DFT results

Formula & Symmetry & Case & Theory & Remark & Result & measured \\
\hline
Ta$_4$TiCN$_4$ & P3m1 & - & PBEsol & - & min. optical phonon freq. at Γ (imag. as negative) 72.47 cm⁻¹ & - \\
isoferroplatinum (FePt$_3$) & - & +3% axial strain in the [110] direction & PBEsol & not the ground state & net magnetic moment μ 1.07 μB/atom & unstrained FePt3 (disordered fcc, Fm-3m): saturation moment per atom = 1 μB (disordered by cold working, low temperature) \\
CsRbHCl & R3m & - & WC & - & volume per atom 33.3 Å³/atom & - \\
Ba$_2$AuCu$_2$ & R-3m & - & r2SCAN+SOC & - & ΔH$_f$ -0.20 eV/atom & - \\
full-Heusler YPd$_2$Sn & - & at a pressure of 10 GPa & AM05 & - & min. optical phonon freq. at Γ (imag. as negative) 91.71 cm⁻¹ & - \\
molybdenum & Im-3m & -1.5% axial strain in the [001] direction & HSE12s & - & computed electronic band gap 0.00 eV & unstrained Mo (Im-3m): band gap = 0 eV (a metal, no gap) \\
MgSnS2 & R-3m & at 2 GPa & HISS & - & computed electronic band gap 0.40 eV & - \\
ScPt$_2$In & P4/mmm & - & r2SCAN+SOC & doubtful & average electron speed at the Fermi level 5.847 10⁵ m/s & - \\
Ga$_3$GeSe$_2$ & Immm & - & HSE06 & - & volume per atom 20.0 Å³/atom & - \\
HgCd2S2Se & R3m & on the lattice of HgMg2S2Se & HSE06 & without LO-TO splitting & highest optical phonon frequency at Γ 312 cm⁻¹ & - \\
Y$_2$In$_2$GaN$_5$ & R-3m & - & PET-OMAD-S (machine-learned potential) & - & K$_0$ 167 GPa & - \\
InGa2P2As & I-4m2 & - & SCAN0 & - & computed electronic band gap 2.38 eV & - \\
FrCs$_2$ScF$_6$ & I4/m & - & r2SCAN & - & static ε$_r$ 9.2 & - \\
GaAl$_4$As$_4$Sb & I-4m2 & - & r2SCAN & doubtful & static ε$_r$ 11.3 & - \\
GeSi6C & R3m & at 5 GPa & r2SCAN & - & dilatation ΔV/V -4.378 % & - \\
orthorhombic BaNi$_2$P$_4$ & - & - & r2SCAN+SOC & - & D(E) averaged from about 0.2 eV below to about 0.2 eV above E$_F$ 0.297 states/eV per atom & - \\